Computed values

ordered Hf₀.₅Ti₀.₅O₂ (space group Pc), uniaxial strain ∥ [010]: +2.4% / MACE-MPA-0 (machine-learned potential) / volume 11.2 Å³ per atom
GaAlAs2 (space group P3m1), P3m1 order with 33% unlike pairs / SevenNet-l3i5 (machine-learned potential) / volume 23.7 Å³ per atom
cubic perovskite SnMgO₃ / PBE / volume 13.1 Å³ per atom
Co₃S₄ (space group Fd3̄m) / RPBE / volume 14.9 Å³ per atom [expt.: volume 14.91 Å³/atom (diffraction)]
hcp Cu (space group P6₃/mmc) / PBEsol / volume 11.3 Å³ per atom [expt.: Cu (Fm-3m): volume 11.81 Å³/atom (diffraction)]
BiSb₃Se₂Te₄ (space group Pm) / PBE+D3(BJ) / volume 30.1 Å³ per atom
VSeO₄ (space group P2₁/c), (010)-layered antiferromagnetic order / PBEsol / volume 12.6 Å³ per atom
ordered PbZr₀.₅Ti₀.₅O₃ (space group Pmm2) / PBE / volume 14.3 Å³ per atom
C49 TiSi₂ (space group Cmcm), uniaxial strain ∥ [010]: +0.75% / PBEsol / volume 14.0 Å³ per atom [expt.: unstrained TiSi2 (Fddd): volume 14.14 Å³/atom (diffraction)]
TiLa₂SrO₆ (space group R32) / PBEsol / volume 16.9 Å³ per atom
Sr₆CN₂Te (space group P4/mmm) / r²SCAN / volume 25.9 Å³ per atom
InCaGe (space group P6̄2m) / r²SCAN / volume 24.5 Å³ per atom
PbSn₂SiO₈ (space group C2) / PBE / volume 14.1 Å³ per atom
SnTiSr₂O₆ (space group I4/m), uniaxial strain ∥ [001]: +1.5% / PBEsol / volume 12.6 Å³ per atom
NiZnSe2 (space group R-3m), -0.8% biaxial strain in the (0001) plane / PBE / volume 17.3 Å³ per atom
Mn₂CoNaO₆ (space group C2/m) / PBE+U / volume 12.3 Å³ per atom
LuRbSeTe (space group Pmm2) / PET-OMat-S (machine-learned potential) / volume 44.6 Å³ per atom
GeSiCSn (space group Cm) / r²SCAN / volume 18.3 Å³ per atom
ordered WS₁.₅Se₀.₅ (space group R3m) / PBE+D3(BJ) / volume 18.0 Å³ per atom
MnCoNi2 (space group Pmmm), -0.5% uniaxial strain along [100] / MEAM (force field) / volume 11.3 Å³ per atom
ordered Ta₁.₅Nb₀.₅O₅ (space group Pm), uniaxial strain ∥ [010]: -1% / MACE-MPA-0 (machine-learned potential) / volume 14.2 Å³ per atom
Zn3In2Si3N8 (space group Pm), -0.5% uniaxial strain along [100] / PET-OMAD-S (machine-learned potential) / volume 11.5 Å³ per atom
L12 PtFe₃, -2.4% biaxial strain parallel to (001) / PBEsol / volume 12.4 Å³ per atom [expt.: unstrained PtFe3 (Pm-3m): volume 14.49 Å³/atom (diffraction)]
LaBiFe2O6 (space group R32), -1.6% biaxial strain in the (0001) plane / SevenNet-0 (machine-learned potential) / volume 12.2 Å³ per atom